Er2FeC4 (Ibam) by DFT (PBE) → unit cell dimension a 7.444 Å, unit-cell edge length b 9.496 Å, unit-cell parameter c 4.992 Å; vs measured: a = 7.506 Å (polycrystal, powder diffraction, on the paper's own axes)
HfTiO4 (I-4m2) by DFT-LDA → calculated E_g 2.27 eV; vs measured: HfTiO4 (orthorhombic, Pbcn): optical gap 3.42 eV (film, as deposited, indirect allowed transition, XPS Hf:Ti 0.48:0.52, optical absorption)
orthorhombic Lu₂FeCoC₂ (#47), ε_biax = -1.2% in the (100) plane by DFT (PBEsol) → longest Fe–neighbour distance in the first coordination sphere 1.780 Å, out-of-plane strain ε_⊥ for the (100) orientation 0.379 %
rhombohedral ScIn₃O₆ (#146) by DFT-LDA → electron effective mass 0.27 m_e
monoclinic Ti₃VO₈ (#8), ε_biax = -1% in the (001) plane by DFT (PBE) (remark: doubtful) → electronic DOS in a window of about ±0.4 eV centered on the Fermi energy 0.241 states/eV per atom, spin polarization near the Fermi level 91.24 %
indium monoselenide, atomically thin sheet by DFT (PBEsol) → lowest zone-center optical phonon frequency (negative if imaginary) 36.54 cm^-1
Ag2GaAlS4 (Fmm2) by PET-MAD-S 1.6 (machine-learned potential) → volume per atom 21.3 Å³/atom
trigonal SrGaGeH (#156), ε_biax = +2% in the (101̄0) plane by HSE06@PBE → calculated E_g^dir 0.696 eV
cubic Pb₂BiTaO₆ (#225) by DFT-LDA → hole effective mass m_h* harmonically averaged over directions 0.324 m_e
cubic GdCoPd₁₂ (#226) by PBE+U → unit cell dimension a 12.41 Å
tetragonal MgNiH₂ (#123) by PET-OMAD-S (machine-learned potential) → volume per atom 8.3 Å³/atom
tetragonal Hf₂SiC (#123) by DFT (PBE) → electronic DOS in a window of about ±0.2 eV centered on the Fermi energy 0.162 states/eV per atom, mean magnitude of the group velocity on the Fermi surface 4.676 10⁵ m/s, shear modulus (VRH average) 95.83 GPa, polycrystalline Young's modulus (Hill) 238.2 GPa, C11 284.2 GPa, C12 126.6 GPa
Na₂AlGaSe₂Te₂, atomically thin sheet by DFT (PBEsol) → WF 3.85 eV
monoclinic RuCoCu₄Al₆ (#10) by SevenNet-0 (machine-learned potential) (remark: without LO-TO splitting) → highest-frequency Γ mode without LO–TO splitting 432 cm^-1
SnSi11 (R3), +4.5% biaxial strain in the (0001) plane, other dimensions held by DFT-LDA → elastic strain energy 53.89 meV/atom, mean biaxial stress (tension positive) 8.423 GPa
TeBr2 (P42/mnm) by rev-vdW-DF2 → calculated E_g 0.64 eV
CaCu5-type LaCu₅ (#191) by revTPSS → enthalpy of formation -0.10 eV per atom; vs measured: formation enthalpy -75.7 kJ/mol, or -0.131 eV/atom (298 K)
TaNbP2 (Imm2) by DFT-LDA → bulk modulus B_0 218 GPa
cubic Mo₃Fe₃N (#227) by DFT (PBE) (remark: not the ground state) → unit cell dimension a 11.01 Å, ρ_calc 9.356 g cm⁻³, mean NN distance 2.218 Å, minimum first-shell coordination distance d_min of Mo 2.122 Å, longest Mo–neighbour distance in the first coordination sphere 2.122 Å; vs measured: a = 11.078 Å (powder X-ray diffraction)
CuAu-I ordered In₀.₅Ga₀.₅As (#115) by DFT (PBE) → bulk modulus B_0 54 GPa
trigonal Sr₃ZrTi₂O₉ (#164), ε_biax = +0.75% in the (112̄0) plane by PET-OMAD-S (machine-learned potential) → elastic strain energy 1.383 meV/atom, mean biaxial stress (tension positive) 2.334 GPa
Ba2SrTi3O9 (Cmmm), -1.2% uniaxial strain along [100] by DFT (PBEsol) → volume per atom 12.2 Å³/atom
orthorhombic ordered Ge₀.₂₅Si₀.₇₅O₂ (#65) by GW (G0W0 from PBE) → calculated E_g 6.20 eV
1T-hafnium disulfide (#164), ε_biax = -0.5% in the (0001) plane by PBE+D3(BJ) → lowest zone-center optical phonon frequency (negative if imaginary) 153.0 cm^-1, average high-frequency dielectric constant 9.198, zero-frequency electronic refractive index (directional average) 3.033; vs measured: unstrained HfS2 (P-3m1): electronic permittivity 6.2 (in the basal plane, infrared reflectivity), refractive index 2.49